Calculations on Sn3Ge2Si [P3m1] (-0.75% biaxial strain in the (0001) plane) with MACE-MPA-0 (machine-learned potential) yield an atomic volume of 28.4 Å³ per atom.
Calculations on C10H6Se2 [P-1] with r²SCAN+D3(BJ) (remark: doubtful: the cell isn't fully relaxed) yield an atomic volume of 11.6 Å³ per atom. Measurements on it find a volume of 12.25 Å³/atom (298 K, diffraction).
With r2SCAN, we obtain for CdIn2SnAs3P [P1] an atomic volume of 27.7 Å³ per atom.
Calculations on NpO2 [Fm-3m] with r2SCAN yield an atomic volume of 13.3 Å³ per atom. Experiment gives it a volume of 13.37 Å³/atom (diffraction).
Calculations on MnPt7 [I4/mmm] (uniaxial [110] strain of +0.5%) with PET-OMat-S (machine-learned potential) yield an atomic volume of 15.4 Å³ per atom.
With PBEsol, we obtain for RbKLiP [P63mc] an atomic volume of 30.1 Å³ per atom.
With PET-OMat-S (machine-learned potential), we obtain for Nb7Cu [I4/mmm] an atomic volume of 17.7 Å³ per atom.
With r2SCAN, we obtain for Sn2Ge5Te7 [R-3m] an atomic volume of 28.2 Å³ per atom.
With PBEsol, we obtain for PtAg [R-3m] (under biaxial strain of -0.5% in the (0001) plane) an atomic volume of 15.5 Å³ per atom.
With PET-MAD-S 1.6 (machine-learned potential), we obtain for HfTi3Si2Ge2 [Pm] (uniaxial [001] strain of +1.5%) an atomic volume of 16.1 Å³ per atom.
With vdW-DF, we obtain for ZnHg3S4 [P-43m] an atomic volume of 26.6 Å³ per atom.
Calculations on CdCl2-type CoCl2 with r²SCAN+rVV10 yield an atomic volume of 20.4 Å³ per atom. Measurements on it find a volume of 21.09 Å³/atom (diffraction).
With PET-OMAD-S (machine-learned potential), we obtain for In3N2Sb [P31m] (uniaxial [0001] strain of -1%) an atomic volume of 20.6 Å³ per atom.
With PBEsol, we obtain for Co4PtPd2Ni3 [P4mm] an atomic volume of 11.9 Å³ per atom.
With HSE06+D3(BJ), we obtain for C51H33Cl3O4S4 [P1] (at 2 GPa) (remark: doubtful: the cell isn't fully relaxed) an atomic volume of 9.6 Å³ per atom. Experimentally, C51H33Cl3O4S4 (P1) at ambient pressure has a volume of 11.00 Å³/atom (150 K, diffraction).
Calculations on YAu2Zn5 [Immm] (-1.5% biaxial strain in the (001) plane) with PBEsol yield an atomic volume of 17.0 Å³ per atom.
With PBEsol, we obtain for Fe5Al2Si [Fmmm] an atomic volume of 10.8 Å³ per atom.
With PBEsol, we obtain for Ni2MnFe [P4/mmm] an atomic volume of 10.7 Å³ per atom.
Calculations on SrBaBi [I4/mmm] with PET-OMat-S (machine-learned potential) yield an atomic volume of 42.7 Å³ per atom.
With PBEsol, we obtain for Y4Pt4Ga [C2/m] an atomic volume of 21.0 Å³ per atom.
With PET-OMat-S (machine-learned potential), we obtain for GaSe2 [P1] (uniaxial [100] strain of +0.8%) an atomic volume of 27.5 Å³ per atom.
Calculations on matlockite-type BaFI with WC yield an atomic volume of 28.0 Å³ per atom. Experiment gives it a volume of 28.74 Å³/atom (diffraction).
Calculations on Sr2AgHgBi2 [P3m1] (under biaxial strain of +1.5% in the (0001) plane) with r2SCAN yield an atomic volume of 32.2 Å³ per atom.
With vdW-DF-C09, we obtain for SnGeBi4Te8 [Cm] (uniaxial [010] strain of -1.5%) an atomic volume of 32.5 Å³ per atom.